HSE06 hybrid DFT run on fergusonite lanthanum niobate (space group C2/c), Sc(La) center, 12.5% Sc substitution finished: theoretical widest gap near the Fermi level = 5.267 eV, theoretical gap between filled and empty levels = 5.267 eV [lab value: undoped LaNbO4 (monoclinic fergusonite, C2/c): band gap = 4.35 eV (powder, UV-vis diffuse reflectance)]
r²SCANh run on Mo4S5Se3 (space group P3m1), neutral Se-on-S antisite (site 1 of 5), 36-atom cell finished: theoretical widest gap near the Fermi level = 0.657 eV, theoretical gap between filled and empty levels = 0.657 eV
HSE06 hybrid DFT run on InN7Sc4Y2 (space group R-3m), Lu(Sc) center (site 2 of 2), 1 out of 12 finished: theoretical widest gap near the Fermi level = 1.298 eV, theoretical gap between filled and empty levels = 1.298 eV
MS-B86bl run on chalcopyrite silver gallium telluride, Li(Ga) center, 1 out of 8 finished: theoretical widest gap near the Fermi level = 0.549 eV, theoretical gap between filled and empty levels = 0.000 eV [lab value: undoped AgGaTe2 (chalcopyrite, I-42d): band gap = 1.32 eV (298 K, direct)]
r²SCANh run on černýite (copper cadmium tin sulfide) (remark: doubtful) finished: theoretical widest gap near the Fermi level = 0.908 eV [lab value: optical gap = 1.37 eV]
r²SCAN+D3(BJ)-ATM run on K2PtTe2 (space group C2/m), Cl(Te) center, 1 out of 14 finished: theoretical widest gap near the Fermi level = 0.611 eV, theoretical gap between filled and empty levels = 0.000 eV
HLE17 run on MgAl2O4 spinel (space group Fd-3m), Cu substituting for Mg, 12.5% Cu (remark: doubtful: the cells may differ in a second way, such as a distortion that only some of them made, so their differences needn't come from the stated change) finished: theoretical widest gap near the Fermi level = 5.134 eV, theoretical gap between filled and empty levels = 0.000 eV
HSE06 hybrid DFT run on ordered ZnS0.25Se0.75 (space group P-43m) finished: theoretical widest gap near the Fermi level = 2.503 eV, theoretical gap between filled and empty levels = 2.503 eV
HSE06 hybrid DFT run on MgO7Si2Sn (space group C2), Ge(Si) center, 1 out of 6 finished: theoretical widest gap near the Fermi level = 5.265 eV, theoretical gap between filled and empty levels = 5.265 eV
HSE06 hybrid DFT run on B3Ca4LuO10 (space group Cm) finished: theoretical widest gap near the Fermi level = 6.182 eV, theoretical gap between filled and empty levels = 6.182 eV
HSE06 hybrid DFT run on Al2As3In2P (space group P3m1), P(In)^× center (site 2 of 2), 32 atoms per supercell finished: theoretical widest gap near the Fermi level = 0.350 eV, theoretical gap between filled and empty levels = 0.350 eV
r²SCAN+D3(BJ) run on CdS7SeZn7 (space group P3m1), V(S)^× center (site 4 of 7), 48 atoms per supercell finished: theoretical widest gap near the Fermi level = 1.269 eV, theoretical gap between filled and empty levels = 1.269 eV
evGW0@r²SCAN run on As3BGaIn (space group Imm2), Al(In) center, 1 out of 5 finished: theoretical widest gap near the Fermi level = 0.707 eV, theoretical gap between filled and empty levels = 0.707 eV
AM05 run on beta′-molybdenum trioxide finished: theoretical widest gap near the Fermi level = 1.350 eV, theoretical gap between filled and empty levels = 1.350 eV [lab value: MoO3 (orthorhombic layered, Pnma): band gap = 3.0 eV]
AM05 run on BiCa2O6Ta (space group R-3), Sn(Bi) center, 1 out of 4 finished: theoretical widest gap near the Fermi level = 0.848 eV, theoretical gap between filled and empty levels = 0.000 eV
optB88-vdW run on MgMoN2 (space group P63/mmc), Ga(Mo) center, 5.56% Ga substitution finished: theoretical widest gap near the Fermi level = 0.677 eV, theoretical gap between filled and empty levels = 0.000 eV